Crystal & Symmetry & Functional & Formation energy from the elements [eV atom⁻¹] & observed \\
\hline
orthorhombic LaCu$_{3}$ & Pnma & r²SCAN & -0.14 & - \\
orthorhombic CrOF & Pmmn & r²SCAN & -2.69 & - \\
Ca3TeO6 & P21/c & r2SCAN+rVV10 & -2.70 & - \\
rhombohedral Ni$_{3}$Ir$_{2}$ & R$\bar{3}$m & r²SCAN & 0.04 & - \\
rhombohedral CaPdF$_{6}$ & R$\bar{3}$ & r²SCAN & -2.53 & - \\
hexagonal SrIr$_{6}$Si$_{4}$ & P$\bar{6}$m2 & r²SCAN & -0.77 & - \\
triclinic Ag$_{2}$CuAsO$_{4}$ & P1 & r²SCAN & -0.77 & - \\
V6NiGe & Pm-3 & r²SCAN & -0.24 & - \\
monoclinic Fe$_{4}$Ni$_{15}$As & C2/m & r²SCAN & -0.12 & - \\
orthorhombic MnPd$_{3}$Cu$_{4}$ & Immm & r²SCAN & -0.22 & - \\
hexagonal Y$_{2}$ReAl$_{3}$ & P6$_{3}$/mmc & r²SCAN & -0.51 & - \\
triclinic RbC$_{4}$O$_{4}$N$_{3}$H$_{2}$ & P$\bar{1}$ & r²SCAN & -0.67 & - \\
UAl4 & Imma & r²SCAN & -0.23 & formation enthalpy = -130.5 kJ/mol (powder, 293 K, acid solution calorimetry) \\
DyAgTe2 & P-421m & HSE & -1.12 & - \\
tetragonal MnIr$_{2}$ & I4/mmm & r²SCAN & -0.28 & - \\
monoclinic CuAs$_{2}$O$_{6}$ & C2/m & HSE & -1.10 & - \\